First-principles data

Formula & Symmetry & Case & Functional & Remark & Result & experimental value \\
\hline
Zn2Cu & P4/nmm & -2.4% biaxial strain in the (001) plane & r2SCAN & - & electronic density of states near the Fermi level (within about 0.2 eV) 0.207 states/eV per atom; energy relative to the unstrained structure 0.868 meV/atom; average in-plane stress (tensile positive) 0.073 GPa & - \\
TiNb$_{2}$CN$_{2}$ & I4/mmm, no. 139 & - & GAM & - & electronic density of states near the Fermi level (within about 0.2 eV) 0.323 states/eV per atom & - \\
WSiGe & P3$_{2}$12, no. 153 & - & HSE06 & - & calculated direct band gap 0.901 eV; reciprocal of the direction-averaged inverse hole effective mass 0.451 m₀; Voigt–Reuss–Hill shear modulus 143.6 GPa; VRH-averaged elastic modulus E 354.2 GPa; elastic stiffness c11 408.8 GPa; elastic stiffness c12 81.21 GPa & - \\
NaLiSe & P4/nmm, no. 129 & - & r2SCAN & - & ΔH$_{f}$ -1.38 eV per atom & - \\
LuGaF$_{6}$ & R-3, no. 148 & - & HSE06 & - & frequency of the lowest Γ-point optical mode (negative values denote imaginary frequencies) 39.83 cm-1 & - \\
KNa$_{2}$TlBrCl$_{3}$ & Pm, no. 6 & +3% (001) biaxial strain & HSE06+BSE & - & lowest direct exciton binding energy 0.708 eV; lowest bright exciton energy 3.990 eV; n(589 nm) with excitonic effects 1.977 & - \\
Mn$_{3}$PdC & Pm-3m, no. 221 & - & MACE-MPA-0 (machine-learned potential) & not the ground state & atomic volume 12.0 Å3/atom & - \\
AlGaSe5 & I-4 & at 2 GPa & LDA & - & atomic volume 22.2 Å3/atom & - \\
Pb$_{4}$SnSe$_{2}$Te$_{3}$ & R3m, no. 160 & -4.5% (0001) biaxial strain & r2SCAN & - & atomic volume 30.7 Å3/atom & - \\
WN$_{2}$ & Fd-3m, no. 227 & +1.2% (001) biaxial strain & r2SCAN & without LO-TO splitting & maximum zone-center phonon frequency (no LO-TO splitting) 1239 cm-1 & - \\
Mo2RuNi & P4/mmm & - & r2SCAN & - & mass per unit volume 10.65 g/cm3; average nearest-neighbor distance 2.680 angstrom; lattice parameter a 3.790 angstrom; c-axis length 3.818 angstrom; average Mo-site bond length (12 nearest neighbors) 2.686 angstrom & - \\
HfSnS$_{4}$ & P3m1, no. 156 & +0.75% (0001) biaxial strain & r2SCAN+D3(BJ) & - & energy relative to the unstrained structure 1.245 meV/atom; average in-plane stress (tensile positive) 1.254 GPa & - \\
MgCdSTe & Pmm2 & -4.5% biaxial strain in the (001) plane, other dimensions held & revPBE0 & - & calculated E$_{g}$ 2.66 eV & - \\
MoVN & P3m1 & - & r2SCAN & - & electron-phonon resistivity at 300 K 25.0 μΩ cm & - \\
LaIrZn & P-6m2, no. 187 & under uniaxial strain of +1.6% in the [1-100] direction & r2SCAN & without LO-TO splitting & maximum zone-center phonon frequency (no LO-TO splitting) 221 cm-1 & - \\
La$_{2}$Zn$_{3}$ & P-3m1, no. 164 & - & PBEsol & - & atomic volume 21.6 Å3/atom & - \\
HfTi$_{2}$N$_{2}$ & Immm, no. 71 & under 2.5 GPa pressure & r2SCAN & - & lattice parameter a 3.104 angstrom; lattice parameter b 4.095 angstrom; c-axis length 9.565 angstrom; mass per unit volume 8.255 g/cm3; average nearest-neighbor distance 2.090 angstrom; minimum first-shell coordination distance d$_{min}$ of Ti 2.059 angstrom & - \\
Zr$_{4}$LiAg & P4/mmm, no. 123 & - & PBEsol & - & atomic volume 20.6 Å3/atom & - \\
Ba$_{3}$SnS$_{4}$O & R3m, no. 160 & - & PBEsol & - & ΔH$_{f}$ -1.72 eV per atom & - \\
Cs4H4S2TeSe & Cm & - & BLYP & doubtful: it includes the strain energy of another functional's geometry & ΔH$_{mix}$ relative to Cs$_{2}$H$_{2}$SSe (Pm) and Cs$_{2}$H$_{2}$STe (Pm) 1.207 meV/atom & - \\
Rb$_{2}$CsKAg$_{4}$Te$_{4}$ & C2/m, no. 12 & - & PET-OMAD-S (machine-learned potential) & - & Voigt–Reuss–Hill shear modulus 14.36 GPa; VRH-averaged elastic modulus E 36.13 GPa; highest Γ-point phonon frequency of the simulation cell 150.2 cm-1; ΔH$_{mix}$ relative to RbKAg$_{2}$Te$_{2}$ (P-3m1) and RbCsAg$_{2}$Te$_{2}$ (P-3m1) 6.177 meV/atom; polycrystalline Poisson's ratio ν (Hill average) 0.258; polycrystalline longitudinal elastic wave velocity v$_{l}$ 2.889 km s⁻¹ & - \\
AgC$_{2}$N$_{3}$ & Pnma, no. 62 & under uniaxial strain of -3% in the [001] direction, other dimensions fixed & GW (G0W0@PBE) & - & calculated E$_{g}$ 5.45 eV & - \\
SrIr2Ge2 & I4/mmm & - & r2SCAN & - & electron-phonon resistivity at 300 K 17.9 μΩ cm & - \\
AlInSbBi & Pmm2, no. 25 & -0.8% (010) biaxial strain & r2SCAN & - & longest Al bond length in the first coordination shell 2.757 angstrom; strain along the (010) plane normal 0.469 % & - \\
HfNiSi$_{4}$ & R-3m, no. 166 & lattice fixed to that of TiNiSi$_{4}$ & r2SCAN+rVV10 & doubtful: the average over energy may be far from the value at the Fermi level itself, and can even change the other way & electronic density of states near the Fermi level (within about 0.2 eV) 0.265 states/eV per atom & - \\
Rb$_{2}$InScS$_{4}$ & P-3m1, no. 164 & - & HISS & - & calculated direct band gap 3.677 eV & - \\
HfTi$_{2}$In & Pmmm, no. 47 & - & HSE06 & - & ΔH$_{f}$ -0.07 eV per atom & - \\
Cd$_{2}$ZnS$_{2}$Te & P3m1, no. 156 & - & PET-OMat-S (machine-learned potential) & - & ΔH$_{f}$ -0.53 eV per atom & - \\
V2Cu3 & I4/mmm & on the lattice of V2Co3 & MACE-MPA-0 (machine-learned potential) & - & frequency of the lowest Γ-point optical mode (negative values denote imaginary frequencies) 127.5 cm-1 & - \\
CaMoO$_{4}$ & Cmcm, no. 63 & - & PBEsol & - & frequency of the lowest Γ-point optical mode (negative values denote imaginary frequencies) 46.30 cm-1 & - \\
Ca$_{2}$CuO$_{3}$ & Immm, no. 71 & under uniaxial strain of +0.5% in the [001] direction & r2SCAN & - & lattice parameter a 3.245 angstrom; lattice parameter b 3.777 angstrom; c-axis length 12.16 angstrom; mass per unit volume 4.273 g/cm3; average nearest-neighbor distance 2.051 angstrom; minimum first-shell coordination distance d$_{min}$ of O 1.888 angstrom & Ca2CuO3 (Immm): a = 3.259, b = 3.779, c = 12.239 Å (diffraction, on the paper's own axes); unstrained Ca2CuO3 (Immm): density 4.21 g/cm³ (single crystal, X-ray density) \\
Cu$_{8}$NbTaTi$_{2}$ & No. 12 & +2% biaxial strain in the (010) plane, other dimensions held & r2SCAN & without LO-TO splitting & maximum zone-center phonon frequency (no LO-TO splitting) 297 cm-1 & - \\